Simulation summary

YCuTeSe (P2₁/c, No. 14) by r2SCAN+rVV10 -> formation energy per atom -1.27 eV atom⁻¹
BaNi₃Si₂ (P6₃/mmc, No. 194) by r²SCAN -> shear modulus G 39 GPa, elastic modulus 103 GPa
Bi₁₆Ti₁₅RuO₅₆ (P-1, No. 2) by r²SCAN -> formation energy per atom -2.32 eV atom⁻¹
C₆N₄ (P2₁/c, No. 14) by HSE06 -> theoretical smallest valence-to-conduction band separation at the same k-point 3.05 eV
Na₂Sn(OH)₆ (R-3, No. 148) by the RPA on parting layers (on PBEsol's orbitals, with r2SCAN+rVV10's spacing and relaxation) -> E_exf (RPA) 18.1 meV/Å²
AgCu₂TaS₄ (P-42m, No. 111), (001) surface plane by r²SCAN -> ionization energy 4.45 eV
Ag₂ZnIn₂S₅ (C2, No. 5), (30-2) surface plane by r²SCAN -> surface energy 0.50 J/m2
A15 V₃Si, compare: elements by RPBE -> volume calculated with the RPBE functional 13.26 Å³ per atom, RPBE formation energy -0.449 eV atom⁻¹, maximum atomic moment m_max at the RPBE level 0.00 μ_B; vs expt.: volume = 13.24 Å³/atom (diffraction), formation enthalpy = -36 kcal/mol (298 K)